Calculated properties

With PET-OMAD-S (machine-learned potential), we obtain for Ti3V3C4Si2 (P3m1) an E_form of -0.8 eV/atom. With MACE-MPA-0 (machine-learned potential), we obtain for AgCdAsO4 (I-4, #82) an elastic stiffness c44 of 13.40 GPa and a Poisson's ratio from the Hill-averaged bulk and shear moduli of 0.335. Calculations on TaFePtPd (I-4m2, #119) (-1% biaxial strain in the (001) plane) with PET-OMat-S (machine-learned potential) yield a minimum optical phonon frequency ω_min at the Γ point (imaginary modes negative) of 121.1 1/cm. Calculations on BaVBiO6 (P312, #149) with PET-OMAD-S (machine-learned potential) yield a mean atomic volume of 16 Å³/atom. Calculations on LuCo4Au (F-43m, #216) with r2SCAN yield a calculated density of 12.15 g/cc, an average nearest-neighbor distance of 2.577 Å, an a-axis length of 6.926 Å and an average Co-site bond length (6 nearest neighbors) of 2.449 Å. With HSE06, we obtain for reidite (zirconium silicate) (+1.6% biaxial strain in the (001) plane) a relative change in the (001) interplanar spacing of -1.431 %. With r2SCAN, we obtain for TaRhNi2 (I-4m2, #119) an electrical resistivity at 300 K of 17 μΩ·cm. With HSE06, we obtain for lithium magnesium borate (P-1, #2) a computed smallest valence-to-conduction band gap at the same k-point of 6.915 eV. Calculations on SrAg2PbS4 (I222, #23) (on the lattice of SrAg2GeS4) with PBEsol yield an average nearest-neighbor distance of 2.536 Å and an average Pb-site bond length (4 nearest neighbors) of 2.856 Å. With HSE06, we obtain for Ca3YLu2Ir6 (Cmmm) a Debye characteristic temperature from elastic data of 263.7 K. With HSE06, we obtain for BiGeTe2 (R-3m, #166) a mean atomic volume of 29 Å³/atom. With r2SCAN+D3(BJ), we obtain for TaWS4 (P-6m2, #187) an E_form of -1.1 eV/atom. With LDA, we obtain for Rb2AsOF5 (I4mm, #107) (remark: doubtful: it includes the strain energy of another functional's geometry) an E_form of -2.5 eV/atom. Calculations on ordered BeGeP1.5As0.5 (C2, #5) with r2SCAN+rVV10+SOC yield an E_form of -0.3 eV/atom. Calculations on ScAs3Se4Te2 (Cm, #8) with LDA yield a computed smallest valence-to-conduction band gap at the same k-point of 0.241 eV. With LDA, we obtain for 1T-niobium diselenide (at 8 GPa) a mean atomic volume of 18 Å³/atom. Experimentally, NbSe2 (P-6m2) at ambient pressure has a volume of 21.56 Å³/atom (diffraction). With HSE06, we obtain for Li2SnPbSe3 (Cm, #8) an E_form of -0.9 eV/atom. With HISS, we obtain for LuAgO (P4/nmm, #129) a mean atomic volume of 18 Å³/atom. With revPBE0, we obtain for MgZnSe2 (Pna21) a Debye characteristic temperature from elastic data of 260.5 K. Calculations on TiSi3C4 (P3m1) with DD-RSH-CAM yield a computed smallest valence-to-conduction band gap at the same k-point of 2.216 eV. Calculations on ordered TiS0.5Se0.5Te (R3m, #160) with rVV10 yield a mean atomic volume of 25 Å³/atom. Calculations on Sn2GePb5 (Cmm2) (+3% biaxial strain in the (001) plane) with AM05 yield a computed E_gap of 0.0 eV. With LDA, we obtain for CdMnTe2 (Pmm2, #25) (remark: not the ground state) a conduction-band effective mass of 2.98 m0. Calculations on Mg2AsP7 (P1) (+1% biaxial strain in the (001) plane) with r2SCAN yield a mean atomic volume of 20 Å³/atom. With HSE03, we obtain for Mo2Si (P-3m1, #164) a mean atomic volume of 14 Å³/atom. Calculations on GaAlS2Se (Cm, #8) (+2.4% uniaxial strain along [010]) with LDA yield a computed E_gap of 1.7 eV. Calculations on PdSn2 (Fm-3m, #225) (+3% uniaxial strain along [001], other dimensions held) with PBEsol yield a DOS within ~0.2 eV of E_F of 0.400 states/eV per atom, a mean magnitude of the group velocity on the Fermi surface of 9.433 10⁵ m/s, a total energy per atom referenced to zero strain of 6.745 meV per atom and a uniaxial stress (tension positive) of 3.187 GPa. Calculations on Pd4AuSn (C2/m, #12) (+1.5% uniaxial strain along [001], other dimensions held) with HSE06 yield a computed E_gap of 0.0 eV. With r2SCAN, we obtain for CsLiTeO4 (F-43m, #216) a computed smallest valence-to-conduction band gap at the same k-point of 3.668 eV. Calculations on Co2MnSn (Fm-3m, #225) with HSE06 yield a computed E_gap of 0.0 eV. With LDA, we obtain for Sr4N2BrI (R-3m) a mean atomic volume of 24 Å³/atom. With r2SCAN, we obtain for ordered In0.6Al0.4P0.4As0.6 (Imm2, #44) (+1.5% shear strain between [100] and [001]) a minimum optical phonon frequency ω_min at the Γ point (imaginary modes negative) of 48.27 1/cm.